Calculations on Hg2AsI (space group R-3m) with PET-MAD-S 1.6 (machine-learned potential) yield a bulk modulus of 43 GPa. Calculations on SnSi2C3 (space group Cm) (+0.75% biaxial strain in the (001) plane) with PET-OMat-S (machine-learned potential) yield an energy relative to the unstrained cell of 1.822 meV/atom and a mean in-plane stress, positive in tension of 3.099 GPa. Calculations on TiWRuCo (space group P4mm) with PET-OMat-S (machine-learned potential) yield a volume of 14 Å³/atom. Calculations on Ru5Pt3 (space group P-6m2) (-1% biaxial strain in the (0001) plane) with MACE-MPA-0 (machine-learned potential) yield an energy relative to the unstrained cell of 5.971 meV/atom and a mean in-plane stress, positive in tension of -6.739 GPa. Calculations on Ge<sub>3</sub>Si<sub>3</sub>N<sub>8</sub> (space group Pm) with DFT (LDA) yield a formation energy of -1.0 eV/atom. Calculations on ilmenite-type MnSnO3 (space group R-3) (-3% biaxial strain in the (0001) plane) with DFT-PBE yield a volume of 12 Å³/atom. As measured, unstrained MnSnO3 (R-3) has a volume of 12.02 Å³/atom (diffraction). Calculations on Ti<sub>3</sub>Zr<sub>2</sub>Ba<sub>2</sub>O<sub>12</sub> (space group R-3) with DFT-PBEsol yield a lattice constant a of 5.394 Å, a lattice constant c of 28.43 Å, a density of 5.513 g/cm³, a mean distance to the nearest neighbour of 1.999 Å, a shortest distance from O to its first shell of neighbours of 1.855 Å and a longest distance from O to its first shell of neighbours of 2.131 Å. With DFT-PBE, we obtain for Ni<sub>2</sub>PAsS<sub>2</sub> (space group P2<sub>1</sub>) (+2% biaxial strain in the (001) plane, other dimensions held) a mean distance to the nearest neighbour of 2.271 Å, a shortest distance from As to its first shell of neighbours of 2.318 Å and a longest distance from As to its first shell of neighbours of 2.429 Å. With DFT-PBE, we obtain for AlInAg<sub>2</sub>O<sub>4</sub> (space group P-1) (C2/m order) a volume of 13 Å³/atom. Calculations on an ultrathin sheet of MoS<sub>3</sub> with DFT (LDA) yield a computed band gap of 0.4 eV. Calculations on an ultrathin sheet of SnZnCl<sub>6</sub> with DFT (r2SCAN) (remark: doubtful) yield an electron effective mass of 1.86 m_e. Calculations on TiS<sub>2</sub> (space group P-3m1) with rev-vdW-DF2 yield a formation energy of -1.5 eV/atom. In experiments on it, the formation enthalpy is -1.385 eV/atom (298.15 K). Calculations on WTaS<sub>3</sub>Se (space group P3m1) with LAK (remark: doubtful: it includes the strain energy of another functional's geometry) yield a formation energy of -0.9 eV/atom. With DFT (r2SCAN), we obtain for Pd<sub>2</sub>GeSi (space group Pmc2<sub>1</sub>) a density of states within about 0.2 eV of the Fermi level of 0.262 states/eV per atom. Calculations on Mg3SeTe2 (space group P63mc) with DFT-PBE yield a bulk modulus of 37 GPa. With DFT-PBE, we obtain for AlAgPt₂Mo₁₂ (space group P2/m) (-3% biaxial strain in (010), no Poisson relaxation) a density of states within about 0.4 eV of the Fermi level of 0.768 states/eV per atom, an energy relative to the unstrained cell of 57.75 meV/atom and a mean in-plane stress, positive in tension of -20.91 GPa. With GFN1-xTB (tight binding), we obtain for WMoSe4 (space group P-6m2) (+2% biaxial strain in the (0001) plane) (remark: doubtful: it relaxed to a cell whose proportions differ from the given one's by over 8%) a volume of 20 Å³/atom. With PET-OMat-S (machine-learned potential), we obtain for antifluorite Mg<sub>2</sub>C a volume of 14 Å³/atom. With DFT-PBE, we obtain for In<sub>2</sub>NAs (space group R3m) (-3% biaxial strain in the (11-20) plane) a strain normal to the (11-20) plane of 2.919 %. Calculations on OsSe<sub>2</sub> (space group Pnnm) with WC yield a computed smallest direct gap of 0.759 eV. Calculations on an ultrathin sheet of InCl with DFT-PBE yield an electron affinity of 2.5 eV. Calculations on Ni<sub>2</sub>SO<sub>6</sub> (space group P4<sub>2</sub>/mnm) with DFT (r2SCAN) yield a magnetic moment of 0.4 μB/atom. Calculations on Ag5CdGe2 (space group Pmm2) with DFT (r2SCAN) yield a formation energy of 0.1 eV/atom. With PET-OMAD-S (machine-learned potential), we obtain for NaBaTiBiO6 (space group F-43m) (+2% uniaxial strain along [001]) an energy relative to the unstrained cell of 3.643 meV/atom and a uniaxial stress, positive in tension of 4.336 GPa. Calculations on Pb<sub>4</sub>Bi<sub>2</sub>Fe<sub>2</sub>O<sub>13</sub> (space group Imm2) with PBE+U yield a formation energy of -1.4 eV/atom. Calculations on Na2Cd3Te4 (space group P-43m) with DFT-PBEsol yield a formation energy of -0.5 eV/atom. With AM05, we obtain for AlScGa<sub>4</sub>In<sub>2</sub>Se<sub>12</sub> (space group P1) (remark: doubtful: it includes the strain energy of another functional's geometry) a formation energy of -0.6 eV/atom. With DFT-PBE, we obtain for V<sub>2</sub>NbTaO<sub>10</sub> (space group Pm) a shortest distance from V to its first shell of neighbours of 1.596 Å and a longest distance from V to its first shell of neighbours of 1.756 Å. Calculations on an ultrathin sheet of CdBr<sub>2</sub> (on the lattice of CdCl2) with PBE+SOC yield a computed band gap of 3.1 eV. Calculations on Ni<sub>3</sub>CoSiGe<sub>3</sub> (space group Pm) (+2.25% shear strain between [100] and [010]) with DFT-PBE yield a density of states within about 0.2 eV of the Fermi level of 0.329 states/eV per atom, an energy relative to the unstrained cell of 2.559 meV/atom and a shear stress of 2.793 GPa. Calculations on BiSbO<sub>4</sub> (space group Cmmm) (+1.6% biaxial strain in the (001) plane) with GW (G0W0 from PBE) yield a computed band gap of 1.8 eV. Calculations on Lu<sub>2</sub>Y<sub>2</sub>La<sub>2</sub>O<sub>9</sub> (space group P3m1) (+2.4% uniaxial strain along [0001]) with MACE-MPA-0 (machine-learned potential) yield a volume of 15 Å³/atom.